Simulation summary

* Fe7Ir (I4/mmm), neutral Fe vacancy (site 1 of 3), 32-atom cell: PBEsol+DMFT max. long-lived d moment (PM state) 2.136 μ_B, max. instantaneous d moment 2.543 μ_B
* (10-10)-oriented YCu3Ga2 surface (P6_3/mmc, hexagonal), 10.6-Å-thick slab: r2SCAN+rVV10 density of states within about 0.2 eV of the Fermi energy 0.422 states/eV per atom
* (11-20)-oriented IrCo7 surface (R-3m, rhombohedral), 6.3-Å-thick slab: SevenNet-0 (machine-learned potential) specific surface energy 2.48 J/m²
* Hf2CoCu3Al2 (P3m1, trigonal), neutral Hf vacancy (8-fold site), 32 atoms per supercell: DFT (PBEsol) density of states within about 0.4 eV of the Fermi energy 0.560 states/eV per atom
* CdSn2Te3 (I4/mmm, tetragonal), neutral Te-on-Sn antisite, vs. pure elements, 30 atoms/cell: optPBE-vdW (remark: doubtful: it includes the strain energy of another functional's geometry) ΔEf 1.14 eV
* (100)-oriented CdZn4Te5 surface (I-4, tetragonal), 14.6-Å-thick slab: r2SCAN meta-GGA ionisation energy 5.49 eV
* Mg2PtSn (P4/mmm), (110) surface, 4.4 Å film: DFT (PBEsol) (remark: doubtful) density of states within about 0.2 eV of the Fermi energy 0.338 states/eV per atom
* Cd2HgSe2Te (Cm, monoclinic): DFT (PBEsol) VRH shear modulus G 14.44 GPa, VRH-averaged elastic modulus E 39.35 GPa, Hill-averaged Poisson ratio 0.363, polycrystalline longitudinal sound velocity 3.210 km/s, transverse elastic wave velocity in the polycrystal 1.490 km/s, θD from elastic constants 160.3 K
* WMoVSe6 (Cm, monoclinic), two-dimensional crystal, 1-layer slab: rVV10 maximum local spin moment 0.737 μ_B
* RhSbO4 (P21/c), (010) surface, 4.6 Å film: r2SCAN meta-GGA specific surface energy 1.36 J/m²
* NiIn2GeO6 (R3, rhombohedral), Al-on-Ge substitution, 1/4 substitution: HISS theoretical maximum gap around the Fermi energy 3.640 eV, theoretical occupied-unoccupied gap 0.000 eV, total spin moment per cell 7 μ_B, maximum local spin moment 1.770 μ_B
* TaCoTe2 (P2_1/c, monoclinic), two-dimensional crystal, 1-layer slab: PBEsol+DMFT max. long-lived d moment (PM state) 0.198 μ_B, max. instantaneous d moment 1.419 μ_B
* ScCo4Al8 (I4/mmm): SCAN+rVV10 density of states within about 0.4 eV of the Fermi energy 0.610 states/eV per atom
* SrCaNI (P63mc), neutral N vacancy, 32-atom cell: HSE06 hybrid DFT (remark: doubtful: the run may have ended in a false, metastable or unconverged electronic or spin state) theoretical maximum gap around the Fermi energy 1.157 eV, theoretical occupied-unoccupied gap 0.000 eV, total spin moment per cell 0.500 μ_B, maximum local spin moment 0.027 μ_B
* HfTa3Nb2N6 (P3m1), neutral Hf vacancy, 48-atom cell: r2SCAN meta-GGA mean outward displacement of first-shell atoms from the defect site 0.024 angstrom, displacement d_max of the most displaced host atom 0.074 angstrom
* MgPd2As (Pnma): PET-MAD-S 1.6 (machine-learned potential) bulk modulus 116 GPa
* Sc8TeSe3 (Amm2): HSE06 hybrid DFT density of states within about 0.4 eV of the Fermi energy 0.611 states/eV per atom, alloy formation enthalpy from the I4/mmm parent compounds Sc2Te and Sc2Se 15.29 meV per atom
* Ba2MgAu6Si (R-3m): r2SCAN meta-GGA formation enthalpy -0.59 eV per atom
* ZrTiAs2 (R3m), neutral Zr-on-As antisite (6-fold site), 28-atom cell, from the pure elements: r2SCAN meta-GGA ΔEf 5.28 eV
* W2AgCuAl8 (P312, trigonal), neutral W vacancy (next to 3 Ag and 9 Al), 36 atoms per supercell: DFT-LDA density of states within about 0.4 eV of the Fermi energy 0.452 states/eV per atom
* (11-20)-oriented Au3Sb2 surface (R-3m, rhombohedral), 4.0-Å-thick slab: r2SCAN meta-GGA avg. NN distance rNN 2.655 angstrom, separation of the film's two opposite outermost atomic planes 2.825 angstrom, shortest interatomic distance d_min 2.640 angstrom
* (110)-oriented Co3Cu2Al8 surface (Cmmm, orthorhombic), 13.1-Å-thick slab: DFT (PBEsol) density of states within about 0.2 eV of the Fermi energy 0.441 states/eV per atom
* HP-Bi2O3, Pd-on-Bi substitution (5-fold site), Pd doping level: 12.5%: r2SCAN meta-GGA theoretical maximum gap around the Fermi energy 0.856 eV, theoretical occupied-unoccupied gap 0.856 eV [observed: undoped Bi2O3 (monoclinic alpha (JCPDS 71-2274), P21/c): band gap = 2.79 eV (powder, UV-vis diffuse reflectance)]
* (110)-oriented Rh2NiGe surface (Fm-3m, cubic), 6.2-Å-thick slab: HISS theoretical VBM–CBM gap 0.00 eV
* (110)-oriented NaPbIrH6 surface (F-43m, cubic), 10.4-Å-thick slab: SCAN electron affinity χ 2.68 eV
* CrSb3S8 (R-3m, rhombohedral): r2SCAN+rVV10 density of states within about 0.4 eV of the Fermi energy 0.283 states/eV per atom, spin polarisation of the electronic states near the Fermi level -9.22 %, maximum local spin moment 2.707 μ_B
* W2Fe3Si (P63/mmc): r2SCAN meta-GGA (remark: doubtful) single-crystal elastic constant C44 121.2 GPa, Hill-averaged Poisson ratio 0.260, polycrystalline longitudinal sound velocity 5.832 km/s, transverse elastic wave velocity in the polycrystal 3.320 km/s, θD from elastic constants 471.7 K
* (10-10)-oriented Mg3NiIn3Ge2 surface (P-62m, hexagonal), 12.5-Å-thick slab: DFT-LDA (remark: doubtful: it includes the strain energy of another functional's geometry) specific surface energy 0.72 J/m²
* (10-10)-oriented Sc3NiAl3Si2 surface (P-62m, hexagonal), 11.3-Å-thick slab: DFT-LDA workfunction 3.57 eV
* ScAuIn (P-62m): r2SCAN+SOC density of states within about 0.2 eV of the Fermi energy 0.264 states/eV per atom
* gray As, two-dimensional crystal, 4 ML: PET-OMat-S+D3(BJ) (machine-learned potential) cleaving energy 0.83 J/m²
* HfIr2Zn (Fm-3m, cubic), neutral Ir vacancy, 32 atoms per supercell: r2SCAN+SOC density of states within about 0.4 eV of the Fermi energy 0.235 states/eV per atom